According to HSE, Sr<sub>2</sub>CdBi<sub>2</sub> (space group Cmc2<sub>1</sub>) (in the unit cell of Sr<sub>2</sub>MgBi<sub>2</sub>) has a calculated lowest direct band-gap energy E<sub>dir</sub> of 0.443 eV.
As measured, InP (P63mc) has a band gap of 1.42 eV (nanostructure, 300 K, photoluminescence). According to HSE, wurtzite indium(III) phosphide has a calculated lowest direct band-gap energy E<sub>dir</sub> of 1.451 eV.
At the HSE level, Ba<sub>2</sub>HfZrO<sub>6</sub> (space group Fm-3m) (-2% equibiaxial strain in (001)) shows a calculated lowest direct band-gap energy E<sub>dir</sub> of 4.899 eV, a strain energy of 15.27 meV per atom and a mean biaxial stress (tension positive) of -8.465 GPa.
According to r²SCAN, InGa<sub>4</sub>P<sub>5</sub> (space group Imm2) has a calculated lowest direct band-gap energy E<sub>dir</sub> of 1.839 eV.
At the PBE0 level, Ag<sub>2</sub>ZnGeTe<sub>4</sub> (space group I-4) ([100]–[001] shear strain: +2.4%) shows a calculated lowest direct band-gap energy E<sub>dir</sub> of 1.433 eV.
At the PBEsol0 level, CdMg4SeTe4 (space group I4/mmm) (at 4 GPa) shows a calculated lowest direct band-gap energy E<sub>dir</sub> of 1.655 eV.
According to HSEsol, LiCuInAlTe4 (space group I-4) (+3% uniaxial strain along [110], other dimensions held) has a calculated lowest direct band-gap energy E<sub>dir</sub> of 1.898 eV.
According to r2SCANh, RbZnP (space group P6<sub>3</sub>/mmc) has a calculated lowest direct band-gap energy E<sub>dir</sub> of 1.595 eV.
According to WC, CsRbAu<sub>2</sub>O<sub>4</sub> (space group Amm2) has a calculated lowest direct band-gap energy E<sub>dir</sub> of 1.965 eV.
At the HSE level, NaLuO2 (space group R3m) shows a calculated lowest direct band-gap energy E<sub>dir</sub> of 5.186 eV.
According to HSE, Rb<sub>2</sub>LiAlF<sub>6</sub> (space group P-3m1) has a calculated lowest direct band-gap energy E<sub>dir</sub> of 9.125 eV.
At the r²SCAN level, Cd<sub>4</sub>Zn<sub>2</sub>Se<sub>5</sub>Te (space group P3m1) shows a calculated lowest direct band-gap energy E<sub>dir</sub> of 0.344 eV.
Experiment gives YVO4 (I41/amd) a band gap of 3.8 eV (zircon, single crystal, optical absorption and reflectance). According to HSE12, wakefieldite (yttrium vanadate) has a calculated lowest direct band-gap energy E<sub>dir</sub> of 4.989 eV.
At the M08-SO level, GaBAs<sub>2</sub> (space group R3m) (at 7.5 GPa) shows a calculated lowest direct band-gap energy E<sub>dir</sub> of 3.610 eV.
As measured, Cs2AgBiBr6 (Fm-3m) has a smallest direct gap of 2.5 eV (film, optical absorption). According to r²SCAN, CABB (space group Fm-3m) (+1% equibiaxial strain in (001)) has a calculated lowest direct band-gap energy E<sub>dir</sub> of 2.675 eV.
According to HSE, In<sub>3</sub>Ga<sub>4</sub>P<sub>7</sub> (space group R3m) (in the unit cell of In<sub>3</sub>Ga<sub>4</sub>As<sub>7</sub>) has a calculated lowest direct band-gap energy E<sub>dir</sub> of 0.978 eV.
According to PBEsol+SOC, MgTiSe<sub>3</sub> (space group R-3) has a calculated lowest direct band-gap energy E<sub>dir</sub> of 0.496 eV.
At the HSE level, Ba2Mg2SiGe (space group Pmc21) shows a calculated lowest direct band-gap energy E<sub>dir</sub> of 0.399 eV and a m<sub>h</sub>* (harmonic average over directions) of 0.200 m_e.
Measurements on Sc2O3 (bixbyite, Ia-3) find a band gap of 6.3 eV. According to HSE, Gd2S3-type Sc2O3 (space group Pnma) has a calculated lowest direct band-gap energy E<sub>dir</sub> of 4.040 eV.
At the HSE level, K<sub>2</sub>GeCl<sub>6</sub> (space group I4/m) ([100]–[001] shear strain: +1.5%) shows a calculated lowest direct band-gap energy E<sub>dir</sub> of 3.340 eV.
At the HSE level, Al<sub>3</sub>BN<sub>2</sub>P<sub>2</sub> (space group P-4m2) shows a calculated lowest direct band-gap energy E<sub>dir</sub> of 1.232 eV.
As measured, unstrained AlN (wurtzite, P63mc) has a band gap of 6.23 eV. At the r2SCANh level, aluminium nitride ([0001]–[1-100] shear strain: +2.25%) shows a calculated lowest direct band-gap energy E<sub>dir</sub> of 5.685 eV, a strain energy of 2.068 meV per atom and a tangential stress of 2.855 GPa.
When unstrained ZnTe (F-43m) is measured, the band gap is 2.26 eV. According to GW (G0W0@r2SCAN), zinc telluride (space group P6<sub>4</sub>22) (-0.8% strain applied along the [1-100] axis) has a calculated lowest direct band-gap energy E<sub>dir</sub> of 1.475 eV.
At the DD-RSH-CAM level, KCaBiI<sub>6</sub> (space group P312) (+0.8% equibiaxial strain in (0001)) shows a calculated lowest direct band-gap energy E<sub>dir</sub> of 4.569 eV.
According to HSE, Mg2Cd4Se5Te (space group P3m1) has a calculated lowest direct band-gap energy E<sub>dir</sub> of 1.173 eV and a m<sub>h</sub>* (harmonic average over directions) of 0.374 m_e.
As measured, unstrained InSb (sphalerite, F-43m) has a band gap of 0.17 eV (300 K, direct). At the PBE0 level, wurtzite indium(III) antimonide (-0.75% strain applied along the [0001] axis) shows a calculated lowest direct band-gap energy E<sub>dir</sub> of 1.018 eV, a strain energy of 1.014 meV per atom and a uniaxial stress (+ tensile, − compressive) of -0.649 GPa.
In the lab, unstrained GaAs (sphalerite, F-43m) shows a band gap of 1.42 eV (298 K). At the HSE level, gallium(III) arsenide (+3% strain applied along the [001] axis) shows a calculated lowest direct band-gap energy E<sub>dir</sub> of 1.189 eV.
At the HSE12s level, germanium(IV) sulfide (space group Fdd2) shows a calculated lowest direct band-gap energy E<sub>dir</sub> of 3.743 eV.
According to DD-r2SCANH, InAl<sub>4</sub>P<sub>5</sub> (space group I-4) has a calculated lowest direct band-gap energy E<sub>dir</sub> of 3.068 eV.
Experiment gives unstrained Te (hexagonal, P3121) a band gap of 0.32 eV (electrical conductivity). According to HSE, tellurium (space group P3<sub>1</sub>21) ([0001]–[1-100] shear strain: +4.5%) has a calculated lowest direct band-gap energy E<sub>dir</sub> of 0.945 eV, a strain energy of 5.597 meV per atom and a tangential stress of 1.115 GPa.
At the HSE level, CdHg<sub>2</sub>STe<sub>2</sub> (space group P3m1) (in the unit cell of MgHg<sub>2</sub>STe<sub>2</sub>) shows a calculated lowest direct band-gap energy E<sub>dir</sub> of 0.193 eV.
According to HSE, LaLuCu<sub>2</sub>O<sub>2</sub>Se<sub>2</sub> (space group P4mm) (uniaxial strain ∥ [100]: -2.4%, transverse dimensions constant) has a calculated lowest direct band-gap energy E<sub>dir</sub> of 2.175 eV.